[PBEsol+D3(BJ)] w-BN [P63mc], +3% uniaxial strain along [0001]: mean atomic volume = 6.0 Å^3/atom [experimental value: unstrained BN (F-43m): volume = 5.91 Å³/atom (diffraction)]
[rigid-ion Morse (force field)] orthorhombic Ba₂SrTi₃O₉ [Pmm2], uniaxial strain ε = +2% along [010] (remark: doubtful): mean atomic volume = 12.7 Å^3/atom
[DFT (PBEsol)] hawleyite (cadmium monosulfide): mean atomic volume = 24.7 Å^3/atom [experimental value: volume = 24.81 Å³/atom (diffraction)]
[PET-OMat-S (machine-learned potential)] orthorhombic Ag₃Cu₂NiSn₂ [Pmm2]: mean atomic volume = 16.7 Å^3/atom
[MACE-MPA-0 (machine-learned potential)] Sc2GaAlO6 [Cm]: mean atomic volume = 11.9 Å^3/atom
[PBE+D3(BJ)] hexagonal carborundum (SiC) [P-6m2]: mean atomic volume = 8.8 Å^3/atom [experimental value: SiC (R3m): volume = 10.36 Å³/atom (diffraction)]
[DFT-LDA] orthorhombic BiSbTe₃ [Immm]: mean atomic volume = 31.6 Å^3/atom
[DFT-LDA] Sr2Zr2Se3Te3 [Amm2]: mean atomic volume = 29.4 Å^3/atom